Computed values

Compound  Symmetry  Functional  E<sub>f</sub> [eV/atom]  experiment
L12 CoPt<sub>3</sub>  -  DFT-r2SCAN  -0.1  -
RbCuZrSe<sub>3</sub>  Cmcm, no. 63  revPBE  -1.1  -
ZrSi2  Cmcm  DFT (LDA)  -0.8  formation enthalpy = -162 kJ/mol
CaB4O7  P21/c  BLYP  -2.7  formation enthalpy = -798.8 kcal/mol (single crystal, 298 K)
BiTeI  P3m1, no. 156  DFT-HSE06  -0.4  formation enthalpy = -82.58 kJ/mol (298 K, EMF data of Aliev and Babanly 2008)
Heusler Ni<sub>2</sub>HfAl  -  LAK  -0.6  formation enthalpy = -232.8 kJ/mol (high-temperature direct synthesis calorimetry)
B2 TiNi  -  vdW-DF3-opt2  -0.4  formation enthalpy = -62.19 kJ/mol (solution calorimetry in liquid Al)
stibnite Sb<sub>2</sub>S<sub>3</sub>  Pnma, no. 62  optB86b-vdW  -0.3  formation enthalpy = -36 kcal/mol (298 K)
BaMgF<sub>4</sub>  Cmc2<sub>1</sub>, no. 36  vdW-DF-cx  -3.8  -
gupeiite (Fe<sub>3</sub>Si)  -  OFR2  -0.3  formation enthalpy = -93.8 kJ/mol (298 K)
HfGeO<sub>4</sub>  I4<sub>1</sub>/a, no. 88  PBE0  -2.7  -
chalcopyrite CdGeAs<sub>2</sub>  I-42d, no. 122  r2SCAN+rVV10  -0.1  formation enthalpy = -64.8 kJ/mol
La<sub>2</sub>MgTiO<sub>6</sub>  P2<sub>1</sub>/c, no. 14  DFT-PBEsol  -3.3  -
CsTbCdSe<sub>3</sub>  Cmcm, no. 63  BEEF-vdW  -1.4  -
Na<sub>3</sub>AlF<sub>6</sub>  P2<sub>1</sub>/c, no. 14  PET-OMat (a learned potential that was trained on PBE), at its own relaxed structure and not DFT's  -3.1  formation enthalpy = -3317 kJ/mol (monoclinic, 298.15 K)
defect chalcopyrite ZnGa<sub>2</sub>S<sub>4</sub>  -  r2SCANh  -0.9  -